Simulation summary

hybrid DFT (HSE06) run on SnZr3 (P6_3/mmc) finished: volume = 22 Å³/atom [experiment: SnZr3 (Pm-3n): volume 22.31 Å³/atom (diffraction)]